Simulation summary

Within DFT (LDA), RhPdAs [Pnma] (compare: mixture) is found to have a V_LDA of 14.37 Å³/atom and an E_form calculated within the LDA of -0.470 eV atom⁻¹. SrInGaO4 [Pnma] (compare: mixture) was studied in DFT (LDA), where its V_LDA equals 14.38 Å³/atom and its E_form calculated within the LDA equals -2.391 eV atom⁻¹. Within DFT (LDA), CuPdPtS3 [Imm2] (compare: mixture) is found to have a V_LDA of 17.35 Å³/atom and an E_form calculated within the LDA of -0.381 eV atom⁻¹. Within DFT (LDA), OsGe4P4 [P1] (compare: mixture) is found to have a V_LDA of 17.63 Å³/atom and an E_form calculated within the LDA of -0.216 eV atom⁻¹. Within DFT (LDA), BaSr2As2 [P-3m1] (compare: mixture) is found to have a V_LDA of 33.52 Å³/atom and an E_form calculated within the LDA of -1.148 eV atom⁻¹. PtBe5 [F-43m] (compare: elements) was studied in DFT (LDA), where its V_LDA equals 8.48 Å³/atom and its E_form calculated within the LDA equals -0.487 eV atom⁻¹. Within DFT (LDA), YAcPdSe2S [Cmcm] (compare: mixture) is found to have a V_LDA of 22.11 Å³/atom and an E_form calculated within the LDA of -1.809 eV atom⁻¹. Within DFT (LDA), Ba3Y2UO9 [P63/mmc] (compare: mixture) is found to have a V_LDA of 16.31 Å³/atom and an E_form calculated within the LDA of -3.465 eV atom⁻¹. Within DFT (LDA), LiRuIn2 [Fm-3m] (compare: mixture) is found to have a V_LDA of 16.06 Å³/atom and an E_form calculated within the LDA of -0.198 eV atom⁻¹. Experimentally, LiRuIn2 (Fm-3m) has a volume of 16.69 Å³/atom (diffraction). ordered Rb0.2Li0.8F [I41/amd] (compare: mixture) was studied in DFT (LDA), where its V_LDA equals 10.10 Å³/atom and its E_form calculated within the LDA equals -3.067 eV atom⁻¹. Within DFT (LDA), BaBiAlS4 [P21/c] (compare: mixture) is found to have a V_LDA of 24.21 Å³/atom and an E_form calculated within the LDA of -1.217 eV atom⁻¹. NaAlS2 [R-3m] (compare: structure) was studied in DFT (LDA), where its V_LDA equals 17.14 Å³/atom and its E_form calculated within the LDA equals -1.280 eV atom⁻¹. Within DFT (LDA), Pr3Pt3Bi4 [I-43d] (compare: mixture) (remark: 4f levels left out) is found to have a V_LDA of 24.81 Å³/atom and an E_form calculated within the LDA of -0.875 eV atom⁻¹. Within DFT (LDA), B1 InN (compare: structure) is found to have a V_LDA of 12.21 Å³/atom and an E_form calculated within the LDA of 0.011 eV atom⁻¹. When InN (P63mc) is measured, the volume is 15.39 Å³/atom (diffraction) and the formation enthalpy is -4.8 kcal/mol, or -0.104 eV/atom (298 K). WMoTe4 [Pmma] (compare: mixture) was studied in DFT (LDA), where its V_LDA equals 24.05 Å³/atom and its E_form calculated within the LDA equals -0.194 eV atom⁻¹. hexagonal CsNiF3 [P63/mmc] (compare: structure) was studied in DFT (LDA), where its V_LDA equals 15.82 Å³/atom, its E_form calculated within the LDA equals -2.277 eV atom⁻¹ and its largest atomic magnetic moment in the local density approximation equals 1.58 μB. In experiments on it, the volume is 17.60 Å³/atom (diffraction). Within DFT (LDA), Ba2(BO3)(NO3) [Pmmn] (compare: mixture) is found to have a V_LDA of 12.45 Å³/atom and an E_form calculated within the LDA of -2.345 eV atom⁻¹. Within DFT (LDA), LaPtGe [I41md] (compare: elements) is found to have a V_LDA of 21.91 Å³/atom and an E_form calculated within the LDA of -1.091 eV atom⁻¹. Within DFT (LDA), Ta4MoC5 [I4/m] (compare: mixture) is found to have a V_LDA of 10.61 Å³/atom and an E_form calculated within the LDA of -0.537 eV atom⁻¹. Within DFT (LDA), SiPN3 [Cc] (compare: mixture) is found to have a V_LDA of 11.08 Å³/atom and an E_form calculated within the LDA of -0.995 eV atom⁻¹. monoclinic Dy2O3 [C2/m] (compare: structure) was studied in DFT (LDA) (remark: 4f levels left out), where its V_LDA equals 13.07 Å³/atom and its E_form calculated within the LDA equals -3.920 eV atom⁻¹. As measured, Dy2O3 (Ia-3) has a volume of 15.01 Å³/atom (diffraction) and a formation enthalpy of -446 kcal/mol (298 K). Within DFT (LDA), LuTaO4 [P21] (compare: structure) is found to have a V_LDA of 10.77 Å³/atom and an E_form calculated within the LDA of -3.551 eV atom⁻¹. In experiments on LuTaO4 (P2/c), the volume is 11.92 Å³/atom (diffraction). Within DFT (LDA), PrFe2Si2 [I4/mmm] (compare: elements) (remark: 4f levels left out) is found to have a V_LDA of 15.08 Å³/atom and an E_form calculated within the LDA of -0.662 eV atom⁻¹. As measured, it has a volume of 16.21 Å³/atom (diffraction). Within DFT (LDA), K4CrSe2Cl3 [R-3m] (compare: mixture) is found to have a V_LDA of 24.68 Å³/atom, an E_form calculated within the LDA of -1.546 eV atom⁻¹ and a largest atomic magnetic moment in the local density approximation of 2.89 μB. B2 MgPd (compare: elements) was studied in DFT (LDA), where its V_LDA equals 14.94 Å³/atom and its E_form calculated within the LDA equals -0.732 eV atom⁻¹. In experiments on it, the volume is 15.19 Å³/atom (diffraction). Within DFT (LDA), Hg6B8O15 [P2/c] (compare: mixture) is found to have a V_LDA of 12.66 Å³/atom and an E_form calculated within the LDA of -1.927 eV atom⁻¹. Within DFT (LDA), MoBe22 [Fd-3m] (compare: mixture) is found to have a V_LDA of 8.03 Å³/atom and an E_form calculated within the LDA of -0.042 eV atom⁻¹. Within DFT (LDA), SrP2O6 [C2] (compare: structure) is found to have a V_LDA of 13.46 Å³/atom and an E_form calculated within the LDA of -2.811 eV atom⁻¹. Measurements on SrP2O6 (phase not stated) find a formation enthalpy of -587.5 kcal/mol (derived from vapour pressure data, Knudsen effusion). Measurements on SrP2O6 (P21/c) find a volume of 13.76 Å³/atom (diffraction). MgCuAl2 [Cmcm] (compare: elements) was studied in DFT (LDA), where its V_LDA equals 15.66 Å³/atom and its E_form calculated within the LDA equals -0.202 eV atom⁻¹. In experiments on it, the volume is 16.55 Å³/atom (diffraction) and the formation enthalpy is -63.22 kJ/mol, or -0.1638 eV/atom. Within DFT (LDA), Ba3CeNiO6 [R-3c] (compare: mixture) is found to have a V_LDA of 15.27 Å³/atom, an E_form calculated within the LDA of -2.790 eV atom⁻¹ and a largest atomic magnetic moment in the local density approximation of 1.41 μB. Within DFT (LDA), Hf3Zr2BSb3 [P63/mcm] (compare: elements) is found to have a V_LDA of 18.69 Å³/atom and an E_form calculated within the LDA of -0.773 eV atom⁻¹. Sc2RhIr4AlB2 [P4/mbm] (compare: elements) was studied in DFT (LDA), where its V_LDA equals 12.74 Å³/atom and its E_form calculated within the LDA equals -0.961 eV atom⁻¹.